DFT results

With PET-MAD-S 1.6 (machine-learned potential), we obtain for C15 TaV₂ (Fd3̄m) a V/N of 14.9 Å³ per atom. When it is measured, the volume is 15.29 Å³/atom (diffraction).

With GGA-PBEsol, we obtain for TiPtSi (F-43m) (on the lattice of TiNiSi) a compression modulus of 356 GPa.

With GGA-PBEsol, we obtain for CsPbI₃ (Pm3̄m) a compression modulus of 17 GPa. Measurements on CsPbI3 (Pnma) find a bulk modulus of 14 GPa (powder, synchrotron XRD in a diamond anvil cell).

With r²SCAN, we obtain for Ba₂TiPbO₆ (P4/mmm) (pressure: 10 GPa) a V/N of 13.4 Å³ per atom.

Calculations on β-Co with MEAM (force field) yield a Debye temperature from elastic constants of 472.1 K. Experimentally, Co (Fm-3m) has a Debye temperature of 410 K (cubic).

Calculations on In₄Al₂PSb₅ (P3m1) with r²SCAN yield a lattice constant a of 4.450 angstrom, a cell parameter along the c axis of 22.10 angstrom, a ρ_calc of 5.051 g cm⁻³ and a ⟨d_NN⟩ of 2.701 angstrom.

Calculations on PdSe₂ (Pa3̄) with RPBE yield a density of states within about 0.4 eV of the Fermi energy of 0.563 states/eV per atom.

With GGA-PBEsol, we obtain for ordered Sn₀.₅Ge₀.₂₅Si₀.₂₅ (R3m) a density of states within about 0.2 eV of the Fermi energy of 0.197 states/eV per atom and an average band velocity magnitude at E_F of 4.827 10⁵ m/s.

Calculations on LiScTe4 (P21/c) with HSE yield a computed smallest valence-to-conduction band gap at the same k-point of 0.822 eV.

With LAK, we obtain for Hf2Zr5N7 (C2/m) a computed band gap of 0.00 eV.

With PBE+D4, we obtain for GaBNP (P3m1) a V/N of 11.8 Å³ per atom.

Calculations on RbGeI₃ (P2₁/m) with DFT-LDA yield a hole effective mass (harmonic mean over directions) of 0.960 m₀.

Calculations on Ba₂AuInCl₈ (P4mm) (pressure: 2 GPa) with PBE+D4 (remark: doubtful) yield a density of states within about 0.4 eV of the Fermi energy of 0.175 states/eV per atom.

Calculations on CrTaS₄ (Cmmm) (under uniaxial strain of +1.5% in the [010] direction) with GGA-PBEsol yield a density of states within about 0.2 eV of the Fermi energy of 0.411 states/eV per atom, a spin polarization near the Fermi level of 43.48 %, a largest atomic spin magnetic moment of 2.419 Bohr magnetons, an E_strained − E_unstrained of 2.247 meV atom⁻¹ and a σ (uniaxial, tension positive) of 2.665 GPa.

With PET-OMat-S (machine-learned potential), we obtain for B3 ZnO (under biaxial strain of -4.5% in the (110) plane) a V/N of 11.8 Å³ per atom. In the lab, unstrained ZnO (P63mc) shows a volume of 11.90 Å³/atom (293 K, diffraction).

Calculations on ordered Ga₀.₅Al₀.₅P (P4̄m2) (under biaxial strain of -1.6% in the (100) plane) with GFN1-xTB (tight binding) yield a V/N of 21.4 Å³ per atom.